- MoRu5Ga4 intermetallic (P4/mmm): DFT-r2SCAN cell volume per atom 13.7 Å3/atom
- Hf2TiSe6 (C2/m): r2SCAN+rVV10 cell volume per atom 24.9 Å3/atom
- Zr4Re2N (zirconium rhenium nitride) (Fd-3m): DFT-r2SCAN cell volume per atom 17.1 Å3/atom
- K3Np2PuSe6 (potassium neptunium plutonium selenide) (C2/m): r2SCAN+rVV10 cell volume per atom 30.2 Å3/atom
- Mo1 Na2 O6 Se1 (P2_13): DFT-r2SCAN cell volume per atom 14.5 Å3/atom [experiment: volume = 14.69 Å³/atom (diffraction)]
- SrLaIn intermetallic (P6_3/mmc): DFT-r2SCAN cell volume per atom 34.7 Å3/atom
- CeNdBr5 (cerium neodymium bromide) (P2_1/m): r2SCAN+rVV10 cell volume per atom 31.1 Å3/atom
- Cd2 K2 Se2 Te1 (C2/m): r2SCAN+rVV10 cell volume per atom 32.9 Å3/atom
- Rb4ScPu3S8 (R-3m): r2SCAN+rVV10 cell volume per atom 27.2 Å3/atom
- Y6Cu2S (P21/c): DFT-r2SCAN cell volume per atom 26.1 Å3/atom
- PtGa intermetallic (Pnma): DFT-r2SCAN cell volume per atom 16.7 Å3/atom
- Ca2Bi10O17 (calcium bismuth oxide) (Cm): r2SCAN+rVV10 cell volume per atom 17.2 Å3/atom